First-principles data

vdW-DF3-opt2 gives B2 ScAl a volume of 18.9 Å³ per atom.
PBE predicts that KBH4 in P42/nmc has a volume of 12.5 Å³ per atom. In experiments on it, the volume is 12.01 Å³/atom (diffraction).
PBE+D3 gives Ru2MnGe in Fm-3m (remark: in its own antiferromagnetic order) a magnetic moment of 0.00 μB per atom.
PBE0 predicts that Bi2Ga4O9 in Pbam has an isotropic shear modulus of 57.8 GPa, an isotropic Young's modulus of 146 GPa, an isotropic Poisson's ratio of 0.260, an elastic constant C11 of 145 GPa, an elastic constant C12 of 72.6 GPa and an elastic constant C13 of 57.6 GPa.
HSE06+D3 gives cubic cobalt diselenide in Pa-3 (remark: D3 may have made this false) a formation energy of -0.50 eV per atom. In the lab, it shows a formation enthalpy of -0.3645 eV/atom (298.15 K, selected mean of calorimetric and electrochemical cell values).
rVV10 gives CdSiO3 in P21/c a lattice constant a of 7.044 Å, a lattice constant b of 7.364 Å, a lattice constant c of 15.258 Å and a cell angle β of 94.63 degrees. In the lab, it shows a = 6.946, b = 7.256, c = 15.07 Å (on the paper's own axes).
revPBE gives cubic BaTiO3 in Pm-3m a formation energy of -2.91 eV per atom. As measured, BaTiO3 (P4mm) has a formation enthalpy of -1659.8 kJ/mol, or -3.4405 eV/atom (298 K).
LDA gives Ba4Ge3S9Cl2 in P63 a formation energy of -1.46 eV per atom.
rev-vdW-DF2 predicts that cesium triborate (CsB3O5) in P212121 has a volume of 13.5 Å³ per atom. Experimentally, it has a volume of 13.49 Å³/atom (diffraction).
r²SCAN+D3 gives bismuth telluroiodide (BiTeI) in P3m1 (remark: without LO-TO splitting) a highest zone-center phonon of 153 cm⁻¹. When it is measured, the highest zone-centre phonon is 150 cm⁻¹ (trigonal layered ambient-pressure phase, single crystal, polarised Raman spectroscopy).
optB86b-vdW predicts that fcc iridium in Fm-3m has a longitudinal speed of sound of 5.49 km/s, a transverse speed of sound of 3.20 km/s and a Debye temperature of 434 K. In experiments on it, the longitudinal speed of sound is 5.444 km/s (298 K, quasi-isotropic), the transverse speed of sound is 3.145 km/s (298 K, quasi-isotropic) and the Debye temperature is 425 K (A1).
B3LYP predicts that double perovskite cesium sodium iron chloride (remark: in its own antiferromagnetic order) has a magnetic moment of 0.00 μB per atom.
r²SCAN+D3 gives NaBa4Sb3O12 in Im-3m a volume of 14.1 Å³ per atom. In the lab, it shows a volume of 14.18 Å³/atom (298 K, diffraction).
LDA gives Bi12TiO20 in I23 a volume of 15.2 Å³ per atom. As measured, it has a volume of 16.09 Å³/atom (293 K, diffraction).
rev-vdW-DF2 predicts that Eu in Im-3m (remark: in its own antiferromagnetic order) has a magnetic moment of 0.00 μB per atom.
vdW-DF2 predicts that FeAl in Pm-3m has an isotropic shear modulus of 83.4 GPa, an isotropic Young's modulus of 213 GPa, an isotropic Poisson's ratio of 0.278, an elastic constant C11 of 226 GPa, an elastic constant C12 of 127 GPa and an elastic constant C13 of 127 GPa. Experiment gives FeAl (Pm-3m) a Young's modulus of 259 GPa (B2).